Calculated properties

Calculations on LiYMgN2 (P3m1) with r2SCAN yield a mean atomic volume of 12.0 Å3/atom.
Calculations on LaBiAl2O6 (Cmc2_1) with DD-RSH-CAM with spin-orbit coupling yield a theoretical electronic band gap of 4.67 eV.
With r²SCAN+rVV10, we obtain for Cu6Sn5 (C2/c) a shear modulus of 46 GPa and a modulus of elasticity of 120 GPa. Experimentally, it has a shear modulus of 32.68 GPa (293 K, from Young's modulus and Poisson's ratio measured in compression) and a Young's modulus of 112.3 GPa (nanoindentation).
Calculations on CoNi5Cu5ZnH6 (Pmmm) with r2SCAN yield a compression modulus of 175 GPa.
With r²SCAN+rVV10, we obtain for Hg2Cd3TeS4 (I-4m2) a crystal density of 6.13 g/cm^3, an energy above the convex hull of competing phases of 31 meV/atom and a cohesive energy per atom of 2.55 eV/atom.
Calculations on Zr16N17 (P-1) with r2SCAN yield a shear modulus of 158 GPa and a modulus of elasticity of 391 GPa.
With HSE06, we obtain for BeCN2 (I-4m2) a theoretical electronic band gap of 5.02 eV.
Calculations on CuTiRuO6 (P4_2nm) with r2SCAN yield a net spin moment of 0.11 μB per atom.
With r²SCAN+rVV10, we obtain for GaAl3Sb4 (Pmn2_1) a theoretical lowest direct bandgap of 1.11 eV.
Calculations on BaCaW2O8 (C2/m) with HSE06 yield a theoretical electronic band gap of 6.49 eV.
With r²SCAN+rVV10, we obtain for Sc3BC3 (P4/mmm) a mean atomic volume of 12.2 Å3/atom.
With r2SCAN, we obtain for NiPtAl (P-62m) a compression modulus of 209 GPa.
Calculations on BiAsTe3 (P21/m) with HSE06 yield a theoretical lowest direct bandgap of 1.10 eV and a theoretical band gap with SOC of 0.40 eV.
With G₀W₀@r²SCAN, we obtain for Ac4Si2PO8Cl (P2_1/m) a quasi-particle gap from single-shot GW of 3.65 eV.
Calculations on MoSiN3H (R3m) (scheme: MBD-FI, parts: layers) with HSE06+MBD-FI (on r²SCAN+D4's structures) yield an exfoliation energy at the HSE06+MBD-FI level of 39.5 meV/Å².
Calculations on Ba4Ag2SiSe (P4/mmm) with r2SCAN yield a compression modulus of 32 GPa.
Calculations on LiAlNb2Se4Cl3 (R3) with optB86b-vdW yield an energy above the convex hull of competing phases of 33 meV/atom.
With r²SCAN+U, we obtain for Sr2Cu(AsO4)2 (C2/m) a shear modulus of 20 GPa and a modulus of elasticity of 54 GPa.
Calculations on LaLuI6 (R3) with HSE06 yield a theoretical electronic band gap of 4.29 eV.
With r2SCAN, we obtain for the (11-20) surface of ScTaMnCo3 (R3m) a WF of 3.98 eV.
With PBEsol, we obtain for Ca2CuAl2Si3 (P3m1) a mean energy for a set of vacant lattice sites of 1.43 eV.
Calculations on the (0001) surface of MgTi2B6 (P6/mmm) with BEEF-vdW, on RPBE's structures yield a ΔE_OH* (BEEF-vdW) of -2.10 eV, a ΔE_ads of Cl* (DFT, BEEF-vdW) of -2.62 eV and a BEEF-vdW adsorption energy difference E_ads(Cl) − E_ads(OH) of -0.52 eV.
Calculations on YHf6Pt7Ge7 (R3) with r2SCAN yield a mean atomic volume of 19.6 Å3/atom.
With HSE06, we obtain for Pt2InS3 (P-3m1) a theoretical lowest direct bandgap of 0.64 eV, a theoretical band gap with SOC of 0.19 eV, a crystal density of 7.98 g/cm^3 and an energy above the convex hull of competing phases of 123 meV/atom.